Q: What does GGA-PBEsol give for rock-salt scandium arsenide (at 10 GPa)?
A: The calculated band gap is 0.00 eV.
Experimentally, ScAs (Fm-3m) at ambient pressure has a band gap of 0 eV (metallic, no gap).

Task: estimate the GGA-PBE result for GeSiC2 [P-4m2] (-2% biaxial strain in the (100) plane).
Answer: calculated band gap 1.41 eV

Q: What does GGA-PBE give for NbMo₂ [I4/mmm, no. 139]?
A: The calculated band gap is 0.00 eV.

Q: What does r2SCAN+rVV10 give for rock-salt calcium sulfide (+2% uniaxial strain along [001], other dimensions held)?
A: The calculated band gap is 2.80 eV.
In the lab, unstrained CaS (Fm-3m) shows a band gap of 4.4 eV (indirect).

Q: What does GW (G₀W₀@PBE) give for zinc-blende ZnS [F-43m] (-2% biaxial strain in the (001) plane)?
A: The calculated band gap is 3.40 eV.
In experiments on unstrained ZnS (zinc blende, F-43m), the band gap is 3.7 eV.

Q: What does PBE+D4 give for ordered Na₀.₂₅Li₀.₇₅F [Pm3̄m, no. 221]?
A: The calculated band gap is 7.91 eV.

Q: What does r2SCAN meta-GGA give for Ta3TiC4 [I4/mmm]?
A: The calculated band gap is 0.00 eV.

Q: What does r2SCANh give for ordered ZnS₀.₅Se₀.₅ [P4̄m2, no. 115] (-3% biaxial strain in the (001) plane, other dimensions held)?
A: The calculated band gap is 3.10 eV.

Q: What does HSE06@PBE give for B1 rubidium fluoride (at 2 GPa)?
A: The calculated band gap is 8.06 eV.
When RbF (Fm-3m) at ambient pressure is measured, the band gap is 10.3 eV.

Q: What does vdW-DF2 give for delafossite ScCuO2 [R-3m]?
A: The calculated band gap is 2.46 eV.
Experiment gives it an optical gap of 3.88 eV (3-layer polytype, powder, UV-vis absorption spectra).

Task: estimate the GGA-PBE result for NaCl-type gallium telluride.
Answer: calculated band gap 0.00 eV
As measured, GaTe (C2/m) has a band gap of 1.65 eV (micro-photoluminescence).

Task: estimate the PW91 result for rock-salt strontium oxide [Fm3̄m, no. 225] (at 3 GPa).
Answer: calculated band gap 3.30 eV
Measurements on SrO (Fm-3m) at ambient pressure find a band gap of 5.7 eV.

Task: estimate the GGA-PBEsol result for Ti2AlN [P63/mmc] (-1.2% biaxial strain in the (0001) plane).
Answer: calculated band gap 0.00 eV
Experimentally, unstrained Ti2AlN (MAX phase, P63/mmc) has a band gap of 0 eV (a metal, no gap).

Q: What does PBE+D3 give for α-quartz SiO2 [P3121]?
A: The calculated band gap is 5.78 eV.
In experiments on it, the band gap is 8.9 eV (hexagonal, direct).

Task: estimate the HSE06 hybrid DFT result for sodium yttrium sulfide [R3̄m, no. 166].
Answer: calculated band gap 3.23 eV
When NaYS2 (R-3m) is measured, the optical gap is 4.01 eV (at room temperature, from photoluminescence excitation spectra, on an Eu-doped single crystal).

Q: What does r2SCAN meta-GGA give for InAsAlP₃ [P3m1, no. 156]?
A: The calculated band gap is 0.00 eV.

Q: What does GW (G₀W₀@PBE) give for cubic BAs [F-43m] (+0.8% uniaxial strain along [001])?
A: The calculated band gap is 1.70 eV.
Measurements on unstrained BAs (F-43m) find a band gap of 1.8 eV (approximate value).

Q: What does PBE0@PBE give for MgO [Fm-3m] (-1% biaxial strain in the (110) plane)?
A: The calculated band gap is 7.31 eV.
When unstrained MgO (NaCl type, Fm-3m) is measured, the band gap is 8.0 eV.

Task: estimate the PBE0@PBE result for A-lanthanum oxide (-3.6% uniaxial strain along [0001]).
Answer: calculated band gap 6.27 eV
When unstrained La2O3 (P-3m1) is measured, the band gap is 5.9 eV.

Task: estimate the WC result for vacancy-ordered double perovskite rubidium hexachlorostannate [Fm3̄m, no. 225].
Answer: calculated band gap 2.42 eV
As measured, Rb2SnCl6 (Fm-3m) has an optical gap of 4.42 eV (powder, diffuse reflectance).

Q: What does GGA-PBEsol give for diamond (carbon) (at 9 GPa)?
A: The calculated band gap is 4.07 eV.
As measured, C (diamond, Fd-3m) at ambient pressure has a band gap of 5.45 eV (298 K).

Q: What does rVV10 give for LiInSi [F4̄3m, no. 216]?
A: The calculated band gap is 0.27 eV.

Q: What does PBE+D3(BJ) give for dicalcium nitride [R3̄m, no. 166] (+1.5% biaxial strain in the (0001) plane)?
A: The calculated band gap is 0.00 eV.

Q: What does DFT-LDA give for Li₂PtGa [F4̄3m, no. 216]?
A: The calculated band gap is 0.00 eV.